Simulation summary

zinc-blende CdTe in F-43m by PBEsol -> V/N 34.2 Å³/atom [experiment: volume = 34.01 Å³/atom (diffraction)]
Zr4Sn2CN in P-3m1 by PBEsol -> V/N 17.2 Å³/atom
antifluorite dimagnesium plumbide, +1.5% axial strain in the [001] direction by PBEsol -> V/N 26.7 Å³/atom [experiment: unstrained Mg2Pb (Fm-3m): volume = 26.62 Å³/atom (diffraction)]
Al₃Cu₂ in #164 by PBEsol -> V/N 14.5 Å³/atom
CdSnPSb in #160, at p = 4 GPa by PBEsol -> V/N 27.9 Å³/atom
H₂PbAlO₂F₃ in #2, biaxial ε_∥ = -1.2%, (001) plane by PBE -> V/N 11.4 Å³/atom [experiment: unstrained H2PbAlO2F3 (P-1): volume = 11.03 Å³/atom (diffraction)]
InGa3Se3S in P3m1, -1.6% biaxial strain in the (0001) plane by SevenNet-l3i5+D3(BJ) (machine-learned potential) -> V/N 24.5 Å³/atom
NbNi₄ in #87 by MACE-MPA-0 (machine-learned potential) -> V/N 12.2 Å³/atom
HfTiCSi in #160 by CHGNet 0.3.0 (machine-learned potential) -> V/N 14.5 Å³/atom
Al₃P₂As in #156, biaxial ε_∥ = -2.4%, (0001) plane by PBEsol -> V/N 20.5 Å³/atom
ScGa₂AlN₄ in #6 by PET-MAD-S 1.6 (machine-learned potential) -> V/N 11.9 Å³/atom
Li2AuGa in F-43m, at 15 GPa by PBEsol -> V/N 12.7 Å³/atom [experiment: Li2AuGa (F-43m) at ambient pressure: volume = 14.81 Å³/atom (diffraction)]
InGaAl2O6 in Cm by SevenNet-0 (machine-learned potential) -> V/N 11.3 Å³/atom
t-tellurium by LDA -> V/N 31.0 Å³/atom [experiment: volume = 34.00 Å³/atom (diffraction)]
FeCo₂ in #187, biaxial ε_∥ = +1.2%, (0001) plane by PET-OMat-S (machine-learned potential) -> V/N 10.3 Å³/atom
rutile-type silicon(IV) oxide, +4.5% axial strain in the [110] direction by PBEsol -> V/N 8.2 Å³/atom [experiment: unstrained SiO2 (P42/mnm): volume = 7.75 Å³/atom (diffraction)]
Zr₃TiN₄ in #166, biaxial ε_∥ = -1%, (0001) plane by PET-OMat-S (machine-learned potential) -> V/N 11.4 Å³/atom
GeSi₂C₂Sn in #44, biaxial ε_∥ = +0.75%, (010) plane by r2SCAN -> V/N 14.9 Å³/atom
NaCl-type lanthanum monosulphide by PBE -> V/N 25.4 Å³/atom [experiment: volume = 25.08 Å³/atom (diffraction)]
InGa₂As₃ in #119, biaxial ε_∥ = -1.2%, (001) plane by PBE+D3(BJ) -> V/N 24.8 Å³/atom
delta-TiH2 in Fm-3m by PW91 -> V/N 7.2 Å³/atom [experiment: volume = 7.42 Å³/atom (diffraction)]
PbSiGe₂ in #115, biaxial ε_∥ = -1%, (001) plane by PET-MAD-S 1.6 (machine-learned potential) -> V/N 26.0 Å³/atom
LiSn₂As₂ in #166 by PBEsol -> V/N 22.8 Å³/atom
wurtzite tin monocarbide, starting prototype: wurtzite by r2SCAN+rVV10 -> V/N 15.9 Å³/atom